At the r2SCAN+rVV10 level, YMnIr (space group Imma) shows a highest magnetic moment on any atom of 3.48 μB, a μ0M of 0.00 T, a magnitude of the spin polarisation P at the Fermi energy of 0.00 % and a lowest energy among non-FM spin configurations, referenced to FM of -133 meV per magnetic atom.
At the optB86b-vdW level, PtSr₂ (space group R3̄m) shows a volumetric mass density of 5.52 g/cm³, a signed distance to the hull of all other phases (positive above) of 70 meV atom⁻¹ and a DOS at the Fermi level of 0.35 per eV per atom.
At the r2SCAN+rVV10 level, a (012)-oriented surface of Cs₂WO₄ (caesium tungstate) (space group Pnma) (remark: perhaps lowered by a distortion) shows a surface formation energy of 0.4 J/m².
At the r2SCAN level, the (213) surface of Mg11Cd4BeTe16 (space group I-42m) shows a surface formation energy of 0.5 J/m².
According to r2SCAN, Nb₂Zr₂C₃ (311̄) (space group C2/m) has a ΔE_F* (r2SCAN) of -2.359 eV.
At the r2SCAN level, AgPd₂Ba₆ (space group P3̄1m) shows a volumetric mass density of 4.48 g/cm³, a signed distance to the hull of all other phases (positive above) of 17 meV atom⁻¹, a cohesive energy (E_coh) of 2.94 eV atom⁻¹ and a DOS at the Fermi level of 0.58 per eV per atom.
According to HSE06+D3, Zn₂TeSe (space group R3m) has a cell volume per atom of 25 Å^3/atom.
At the r2SCAN0 level, Ca₂₆SrO₂₇ (space group Fm3̄m) shows a magnetization M of 0.0 μB/atom.
Experimentally, BiMgK (P4/nmm) has a band gap of 0.02 eV (single crystal, 5.2 K, scanning tunnelling spectroscopy). According to HSE06, BiMgK (space group P4/nmm) has a computed bandgap of 1.1 eV.
According to r2SCAN, the (010) surface of HgO2 (space group Pbca) has a surface formation energy of 0.2 J/m².
As measured, CoBa2Si2O7 (P-421m) has a volume of 14.85 Å³/atom (293 K, diffraction). At the HSE06 level, melilite-type CoBa₂Si₂O₇ shows a cell volume per atom of 15 Å^3/atom.
At the HSE06+D3 level, Bi₂Pb₂Te₅ (space group P3̄m1) shows a computed bandgap of 0.8 eV.
As measured, Mn2Ca3O7 (Cmc21) has a volume of 11.10 Å³/atom (298 K, diffraction). According to r2SCAN, Mn₂Ca₃O₇ (space group Cmc2₁) has a cell volume per atom of 11 Å^3/atom.
According to r2SCAN+U, VSi₂O₆ (space group C2/c) (remark: the magnetic order is undecided) has a magnetization M of 0.1 μB/atom.
At the HSE06 level, CdIn4P4Se (space group R3m) shows a computed bandgap of 1.2 eV.
According to r2SCAN+rVV10, HgCdO2 (space group C2/m) has a formation energy of -0.9 eV atom⁻¹.